According to r2SCAN, α-magnesium sulfate has a theoretical bandgap of 6.65 eV.
According to rMS-RPBEl, YLuH4 (P4/mmm, No. 123) (1/1 superlattice) has a theoretical bandgap of 0.00 eV.
At the HSE06 level, GaAl2N3 (P4/nmm) (-1.2% biaxial strain in the (110) plane) shows a theoretical bandgap of 3.81 eV. Experimentally, GaAl2N3 (alloy, P63mc) has a band gap of 4.87 eV (film, optical transmittance and reflectance).
At the HSE06 level, SrMgAuGa (R3m) shows a theoretical bandgap of 0.00 eV.